Calculations on A15 Ta3Sn with HSEsol yield a volume per atom of 18.1 Å³/atom. When Ta3Sn (Pm-3n) is measured, the volume is 18.36 Å³/atom (diffraction).
With PBEsol, we obtain for LiYbPb (P-6m2, hexagonal) a volume per atom of 24.0 Å³/atom. Experimentally, LiYbPb (P-6m2) has a volume of 25.42 Å³/atom (293 K, diffraction).
Calculations on brookite titania with PET-OMAD-S (machine-learned potential) yield a volume per atom of 10.6 Å³/atom. In experiments on it, the volume is 10.72 Å³/atom (diffraction).
With PBEsol, we obtain for Pd2Ga3 (C2/m, monoclinic) a volume per atom of 16.1 Å³/atom.
With PET-OMAD-S (machine-learned potential), we obtain for Pt2SnBi (Pmmn, orthorhombic) a volume per atom of 21.3 Å³/atom.
With r2SCAN, we obtain for Ru5Pt4 (I4/mmm, tetragonal) a volume per atom of 14.3 Å³/atom.
Calculations on AlGaSe3 (Cc) with PBEsol yield a volume per atom of 27.4 Å³/atom.
With SevenNet-0 (machine-learned potential), we obtain for Sb4SeTe5 (Imm2, orthorhombic) a volume per atom of 32.0 Å³/atom.
With SevenNet-0 (machine-learned potential), we obtain for CoRh2Se4 (Fd-3m, cubic) a volume per atom of 19.3 Å³/atom.
Calculations on Hf2ZrNbS8 (Pm) with r2SCAN+D3(BJ) yield a volume per atom of 21.6 Å³/atom.
With PBEsol, we obtain for vanadium digermanide (VGe2) (I4/mmm, tetragonal) a volume per atom of 14.3 Å³/atom.
With PBEsol, we obtain for NiAuAgIn2 (P3m1) a volume per atom of 18.6 Å³/atom.